Calculated properties

We ran vdW-DF-C09 on LaAlO<sub>3</sub> (Imma, #74) and found that its calculated band gap is 3.7 eV. Measurements on LaAlO3 (rhombohedral perovskite, R-3c) find a band gap of 5.5 eV (single crystal, 300 K, VUV optical absorption).

When LiVSe2 (R3m) (+1.5% biaxial strain in the (0001) plane) is calculated with HSE06, the calculated band gap is 0.7 eV.

We ran vdW-DF2 on TiFe<sub>2</sub>Al (P4/mmm, #123) (-1.5% biaxial strain in the (100) plane) and found that its calculated band gap is 0.0 eV.

We ran HSE06 on CdAg<sub>3</sub> (P6<sub>3</sub>/mmc, #194) (-0.75% biaxial strain in the (0001) plane) and found that its calculated band gap is 0.0 eV.

We ran HSE03 on Y<sub>4</sub>PbPTe<sub>2</sub> (Imma, #74) and found that its calculated band gap is 0.0 eV.

We ran r2SCAN+rVV10 on Ba<sub>3</sub>FeTa<sub>2</sub>O<sub>9</sub> (P-3m1, #164) (+3% biaxial strain in the (0001) plane, other dimensions held) (remark: doubtful: the cells may be in different spin or electronic states, so their differences needn't come from the stated change) and found that its calculated band gap is 0.2 eV.

We ran CAM-B3LYP on CaLa2O4 (Fd-3m) (on the lattice of CaY2O4) and found that its calculated band gap is 8.4 eV.

We ran r²SCAN on Ti2Pt3Ni3 (Pmmm) (+1% uniaxial strain along [010], other dimensions held) and found that its calculated band gap is 0.0 eV.

We ran OFR2 on PtAgCuAl<sub>5</sub> (P3m1, #156) and found that its calculated band gap is 0.0 eV.

We ran r²SCAN on MnNi<sub>3</sub>Cu<sub>3</sub> (I4mm, #107) and found that its calculated band gap is 0.0 eV.

We ran HSE06 on Ba2InNbO6 (Fm-3m) and found that its calculated band gap is 5.2 eV.

We ran PBEsol on Sc3InO (Pm-3m) and found that its calculated band gap is 0.0 eV.

We ran r²SCAN on hemusite (Cu<sub>6</sub>SnMoS<sub>8</sub>) (at 8 GPa) and found that its calculated band gap is 0.8 eV.

We ran r2SCAN+rVV10+SOC on La2Au6Al (P-3m1) (+1.6% uniaxial strain along [0001]) and found that its calculated band gap is 0.0 eV.

We ran HSE12s+SOC on SrIrNi (Imma, #74) (-0.8% uniaxial strain along [100]) and found that its calculated band gap is 0.0 eV.

When NiNb2S4Se2 (C2/m) (+2.4% shear strain between [001] and [010]) is calculated with HSE06+D3(BJ), the calculated band gap is 0.0 eV.